{"compound": "CaCeInCl6", "space_group": "#163", "method": "r²SCAN+U", "site moments (Ce) [μB]": 0.99}
{"compound": "LaPtCuIn2", "space_group": "#129", "method": "r2SCAN", "plasma frequency [eV]": 4.65, "rms Fermi velocity [×10⁵ m/s]": 5.16, "resistivity times mean free path [×10⁻¹⁶ Ω m²]": 12.7, "lowest plasma frequency [eV]": 3.45, "highest plasma frequency [eV]": 5.15, "resistivity times mean free path along best axis [×10⁻¹⁶ Ω m²]": 10.3}
{"compound": "Fe2Ti3Sb(PO4)6", "space_group": "#1", "method": "HSE06", "calculated band gap [eV]": 1.86}
{"compound": "Na2CuMnS4", "space_group": "C2", "method": "r2SCAN", "formation energy [eV per atom]": -0.79}
{"compound": "Ba8RhPdAg2", "space_group": "#10", "method": "r2SCAN", "plasma frequency [eV]": 1.74, "rms Fermi velocity [×10⁵ m/s]": 3.45, "resistivity times mean free path [×10⁻¹⁶ Ω m²]": 58.8, "lowest plasma frequency [eV]": 1.64, "highest plasma frequency [eV]": 1.85, "resistivity times mean free path along best axis [×10⁻¹⁶ Ω m²]": 51.3}
{"compound": "CoPt6Al", "space_group": "#123", "method": "r2SCAN", "nearest neighbours (Co–Pt) [Å]": 2.74, "nearest neighbours (Pt–Al) [Å]": 2.74, "nearest neighbours (Pt–Pt) [Å]": 2.74}
{"compound": "Nb2CoB2", "space_group": "#65", "method": "r2SCAN", "resistivity times mean free path along worst axis [×10⁻¹⁶ Ω m²]": 19.7}
{"compound": "CeCm3(PO4)4", "space_group": "Cm", "method": "r²SCAN+U", "electrons per atom (filled shells, Cm 5f)": 7.1, "band centre from the valence band top (filled shells, Cm 5f) [eV]": -2.79, "electrons per atom (filled shells, P 3p)": 1.0, "band centre from the valence band top (filled shells, P 3p) [eV]": -7.77, "electrons per atom (filled shells, O 2p)": 4.9, "band centre from the valence band top (filled shells, O 2p) [eV]": -5.36}
{"compound": "Ce4Si3S12", "space_group": "#161", "method": "r2SCAN", "volume [Å³ per atom]": 22.7, "expt.": "volume = 22.33 Å³/atom (diffraction)"}
{"compound": "YSc2ZrN4", "space_group": "#160", "method": "r2SCAN", "states at the Fermi level per eV per atom of its element (Y 4d)": 0.21, "states at the Fermi level per eV per atom of its element (Sc 3d)": 0.17, "states at the Fermi level per eV per atom of its element (Zr 4d)": 0.40, "states at the Fermi level per eV per atom of its element (N 2p)": 0.055}
{"compound": "CsTlSeO3", "space_group": "#164", "method": "r²SCAN shifted to the HSE06 gap", "refractive index at 589 nm (across c)": 2.00, "refractive index at 589 nm (along c)": 1.91}
{"compound": "C16H16ClNO3", "space_group": "P21", "method": "r²SCAN+rVV10", "electron effective mass [electron masses]": 9.60}
{"compound": "Sr2Ni3Sn5", "space_group": "#72", "method": "r2SCAN", "resistivity times mean free path along worst axis [×10⁻¹⁶ Ω m²]": 23.9}
{"compound": "NaSrScF6", "space_group": "#163", "method": "r2SCAN", "quadrupole coupling size (Sr) [MHz]": 0.660, "highest NQR line (Sr) [MHz]": 0.110, "field gradient Vzz (Sc) [×10²¹ V/m²]": 0.91, "field gradient's asymmetry (Sc)": 0.00, "quadrupole coupling size (Sc) [MHz]": 4.85, "highest NQR line (Sc) [MHz]": 1.04}
{"compound": "C24H16F4N2O4", "space_group": "P-1", "method": "r²SCAN+rVV10 shifted to the HSE06 gap", "refractive index at 589 nm (at 40° from c)": 1.49, "refractive index at 589 nm (at 22° from a)": 1.94, "refractive index at 589 nm (at 31° from b)": 2.04}
{"compound": "C13H16N4O7", "space_group": "#2", "method": "r²SCAN+rVV10", "distance to the next valence band [eV]": 0.27}
{"compound": "Sr3Ag3In", "space_group": "#12", "method": "r2SCAN", "nearest neighbours (Ag–In) [Å]": 2.79, "nearest neighbours (Ag–Ag) [Å]": 2.84, "nearest neighbours (Sr–Ag) [Å]": 3.32}
{"compound": "Sr2CmSbO6", "space_group": "#14", "method": "r2SCAN", "energy above hull [meV/atom]": 0.0, "cohesive energy [eV/atom]": 5.52, "density [g/cm³]": 7.26, "net moment [μB per formula unit]": 0.00, "formation energy with spin-orbit coupling [eV/atom]": -2.811}
{"compound": "szomolnokite (FeSO4·H2O)", "space_group": "C2/c", "method": "r²SCAN+U", "field gradient Vzz (S) [×10²¹ V/m²]": -1.78, "field gradient's asymmetry (S)": 0.89, "quadrupole coupling size (S) [MHz]": 2.99, "highest NQR line (S) [MHz]": 1.68}
{"compound": "Ba3O", "space_group": "#67", "method": "r²SCAN+rVV10", "calculated band gap [eV]": 0.00}
{"compound": "LiPaMoO4", "space_group": "#12", "method": "r²SCAN+U shifted to the HSE06 gap", "refractive index at long wavelengths": 2.50, "electronic permittivity": 6.24, "refractive index at 589 nm": 2.74, "birefringence at long wavelengths": 0.476, "birefringence at 589 nm": 0.525, "onset of direct absorption at 1 per μm [eV]": 1.81}
{"compound": "C14H20MnN2O10", "space_group": "#2", "method": "r²SCAN+rVV10", "electrons per atom (filled shells, N 2p)": 2.6, "band centre from the valence band top (filled shells, N 2p) [eV]": -7.05, "electrons per atom (filled shells, H 1s)": 0.5, "band centre from the valence band top (filled shells, H 1s) [eV]": -7.61, "electrons per atom (filled shells, Mn 3d)": 5.2, "band centre from the valence band top (filled shells, Mn 3d) [eV]": -1.51}
{"compound": "YbAl3CmO7", "space_group": "#35", "method": "HSE06", "calculated band gap [eV]": 1.15}
{"compound": "BiIn2Te4", "space_group": "#87", "method": "r²SCAN+rVV10", "electron density of states mass [m_e]": 0.65, "effective density of conduction states at 300 K [per cm³]": 1.3e+19, "distance to the next conduction band of its spin [eV]": 1.10, "hole mass [m_e]": 0.61, "hole density of states mass [m_e]": 3.2, "effective density of valence states at 300 K [per cm³]": 1.4e+20}
{"compound": "Ni3AuN", "space_group": "#47", "method": "r2SCAN", "mean Bader basin volume (Ni) [Å³]": 10.0, "mean Bader basin volume (Au) [Å³]": 18.3, "mean Bader basin volume (N) [Å³]": 7.7}
{"compound": "KAs4O6At", "space_group": "#191", "method": "r²SCAN+rVV10", "electron mass (in the ab plane) [m_e]": 0.37, "electron mass (along c) [m_e]": 0.90}
{"compound": "Ba2Ag3In4Ge", "space_group": "#115", "method": "r2SCAN", "volume [Å³ per atom]": 26.8}
{"compound": "PdC10N2H10I2", "space_group": "#12", "method": "r²SCAN+rVV10", "field gradient Vzz (N) [×10²¹ V/m²]": -4.27, "field gradient's asymmetry (N)": 0.12, "quadrupole coupling size (N) [MHz]": 2.11, "highest NQR line (N) [MHz]": 1.65, "field gradient Vzz (I) [×10²¹ V/m²]": 55.0, "field gradient's asymmetry (I)": 0.08}
{"compound": "CaPb2WO6", "space_group": "#14", "method": "r2SCAN", "formation energy [eV per atom]": -2.17}
{"compound": "C11H11CuNO7", "space_group": "#2", "method": "r²SCAN+rVV10", "elastic constant (C45) [GPa]": -1.6, "elastic constant (C46) [GPa]": 1.4, "elastic constant (C56) [GPa]": 2.3}
{"compound": "K6Be8O11", "space_group": "P-1", "method": "r2SCAN", "energy above hull [meV/atom]": 1, "cohesive energy [eV/atom]": 5.09, "density [g/cm³]": 2.55}
{"compound": "Zr5Mn7", "space_group": "#2", "method": "r2SCAN", "nearest neighbours (Mn–Mn) [Å]": 2.51, "nearest neighbours (Zr–Mn) [Å]": 2.71, "nearest neighbours (Zr–Zr) [Å]": 3.07}